First-principles data

| formula | space group | system | theory | result | expt. |
|---|---|---|---|---|---|
| vacancy-ordered double perovskite Rb2SnCl6 | Fm-3m | on the lattice of Cs2SnCl6 | r²SCAN | Poisson's ratio ν$_H$ in the Hill approximation 0.219; speed of sound (longitudinal, polycrystalline) 2.158 km/s; transverse acoustic velocity v$_T$ in polycrystalline form 1.295 km/s; Debye temperature derived from elastic moduli 134.7 K | - |
| gallium(III) phosphide (GaP) | Pa$\bar{3}$, no. 205 | - | PBEsol | Poisson's ratio ν$_H$ in the Hill approximation 0.213; empirically estimated Vickers hardness 8.731 GPa; speed of sound (longitudinal, polycrystalline) 5.900 km/s; transverse acoustic velocity v$_T$ in polycrystalline form 3.563 km/s; Debye temperature derived from elastic moduli 444.6 K | GaP (F-43m): Poisson's ratio 0.31 (single crystal), longitudinal speed of sound 6.32 km/s (298 K), transverse speed of sound 3.75 km/s, Debye temperature 444 K (from the low-temperature elastic constants, on a single crystal); GaP (sphalerite, F-43m): Vickers hardness 940 kgf/mm² (50 g load, square pyramid) |
| MnAuIn | I4mm, no. 107 | - | PBEsol | Poisson's ratio ν$_H$ in the Hill approximation 0.357; speed of sound (longitudinal, polycrystalline) 3.341 km/s; transverse acoustic velocity v$_T$ in polycrystalline form 1.578 km/s; Debye temperature derived from elastic moduli 204.4 K | - |
| IrAg7 | Fm-3m | - | r²SCAN | Poisson's ratio ν$_H$ in the Hill approximation 0.373; speed of sound (longitudinal, polycrystalline) 3.854 km/s; transverse acoustic velocity v$_T$ in polycrystalline form 1.735 km/s; Debye temperature derived from elastic moduli 227.6 K | - |